DFT results

compound; space group; case; experimental value; functional; remark; result
Ba2HfSe4; I4/mmm, #139; (001)-plane biaxial strain: +1.5%, cell clamped out of plane; -; HSE06; without LO-TO splitting; top zone-centre optical mode 210 cm^-1
TiFe4S4; I4/m, #87; -; -; HSE06; doubtful; net magnetization 1.38 μB per atom
Ti2Ru3In; P4/mmm, #123; -; -; PBEsol; -; room-temperature resistivity 13.7 μΩ-cm
ScNb3Zr2; P-62m, #189; -; -; sX-LDA; -; theoretical bandgap energy 0.00 eV
NbTaV; Imma, #74; -; -; r²SCAN-L; -; volume per atom 17.1 Å³ per atom
chalcopyrite AgInTe2; -; under biaxial strain of -0.8% in the (100) plane; -; PBEsol; -; "E(ε) − E(0) 0.560 meV atom⁻¹; mean in-plane stress (negative in compression) -0.341 GPa"
CrF3; R-3c, #167; -; -; HISS; -; theoretical bandgap energy 5.94 eV
Mg4Te5O3; R3, #146; -; -; PBEsol; -; elastic-constant Debye temperature T_D 217.3 K
CsCaSbCl6; P312, #149; -; -; r2SCAN; -; static k value 8.3
BaSr2CaSeS3; Pm, #6; -; -; PBEsol; -; "hole conductivity effective mass (directional harmonic mean) 0.486 m_0; Hill shear modulus 31.15 GPa; Young's modulus (Voigt–Reuss–Hill average) 77.52 GPa; highest phonon frequency at q = 0 for the cell used in the calculation 243.0 cm^-1; energy relative to the composition-weighted average of BaSr2CaSe4 and BaSr2CaS4 in their P2/m forms 11.11 meV atom⁻¹; ν_VRH 0.244"
MgCd2HgS4; P3m1, #156; -; -; PET-MAD-S 1.6+D3(BJ) (machine-learned potential); -; "Hill shear modulus 14.83 GPa; Young's modulus (Voigt–Reuss–Hill average) 41.14 GPa; elastic constant C11 81.46 GPa; elastic constant C12 53.46 GPa; elastic constant C13 45.95 GPa; elastic constant C33 91.08 GPa"
SnSi3; R3m, #160; under biaxial strain of -0.8% in the (0001) plane; -; PBEsol; -; "E(ε) − E(0) 1.692 meV atom⁻¹; mean in-plane stress (negative in compression) -1.345 GPa"
Y3InO; Pm-3m, #221; -; -; r2SCAN; -; B_0 87 GPa
SrGeO2; Pmmn, #59; -; -; r2SCAN; without LO-TO splitting; top zone-centre optical mode 765 cm^-1
KGaGeSe2S2; C2, #5; -; -; HSE06; -; electron band mass 0.44 m_0
In3P2As; P-3m1, #164; -; -; optB88-vdW; -; volume per atom 22.3 Å³ per atom
Ba3Lu4O9; R3, #146; under biaxial strain of -1.2% in the (10-10) plane; unstrained Ba3Lu4O9 (R3): volume = 16.24 Å³/atom (diffraction); MACE-MPA-0 (machine-learned potential); -; volume per atom 16.2 Å³ per atom
MgCdGe2As4; I-4; -; -; PET-OMat-S (machine-learned potential); -; volume per atom 25.9 Å³ per atom
Hg3Se2Te; C2, #5; -; -; PBEsol; -; enthalpy of formation -0.15 eV atom⁻¹
Zn3ScS4; Cmmm; -; -; r2SCAN; -; D(E) averaged from about 0.2 eV below to about 0.2 eV above E_F 0.340 states/eV per atom
AlBP2; P-4m2; -0.5% biaxial strain in the (001) plane; -; PET-OMAD-S (machine-learned potential); -; "lattice thermal conductivity at room temperature, averaged over x, y and z 96.96 W/m·K; lattice thermal conductivity κ_⊥ (normal to c) at room temperature 105.6 W/m·K; c-axis κ_lat at room temperature 79.70 W/m·K; average lattice thermal conductivity of the isotopically pure crystal at room temperature 98.36 W/m·K"
Pt3Au; P-6m2, #187; -; -; PBEsol; -; "phonon-limited basal-plane resistivity at room temperature 12.41 μΩ-cm; phonon-limited resistivity along the c axis at room temperature 27.89 μΩ-cm; EPC constant λ 0.491; conduction-electron mean free path at room temperature 4.972 nm"
WVSiGe3; Amm2, #38; -; -; PBEsol+DMFT; -; "largest long-lived d-shell local moment in the paramagnetic state 0.244 μ_B; max. instantaneous d moment 1.859 μ_B; quasi-particle mass in units of the bare band mass 1.190"
LuFClI; R3m, #160; -; -; PBEsol+D3(BJ); -; electron band mass 0.63 m_0
SrReF6; R-3, #148; -; -; r2SCAN; -; net magnetization 0.38 μB per atom
IrCuAl2; P4/mmm, #123; -; -; HSE06; -; theoretical bandgap energy 0.00 eV
Mo2In3Sb; Fmm2, #42; -; -; HISS; -; lowest Γ-point phonon frequency excluding acoustic modes (imaginary reported as negative) 92.98 cm^-1
KH4WNS4; I-4, #82; -; -; r²SCAN+D3(BJ); without LO-TO splitting; top zone-centre optical mode 3215 cm^-1
rhombohedral LaGaO3; -; -; -; PBEsol; -; enthalpy of formation -2.81 eV atom⁻¹
TiTaAlC; P63mc, #186; -; -; r2SCAN; -; "phonon-limited basal-plane resistivity at room temperature 14.81 μΩ-cm; phonon-limited resistivity along the c axis at room temperature 17.32 μΩ-cm; EPC constant λ 0.212; conduction-electron mean free path at room temperature 12.35 nm"
Rb3ScCl6; R-3, #148; -; -; HSE06; -; "crystal density 2.517 g/cc; mean nearest-neighbour (NN) spacing 2.739 angstrom; a-axis length 7.992 angstrom; c-axis lattice parameter 18.39 angstrom; mean nearest-neighbour (NN) distance of rubidium for a coordination number of 6 3.340 angstrom"
Sr2ScNbO6; R-3, #148; -; -; SevenNet-0+D3(BJ) (machine-learned potential); without LO-TO splitting; top zone-centre optical mode 793 cm^-1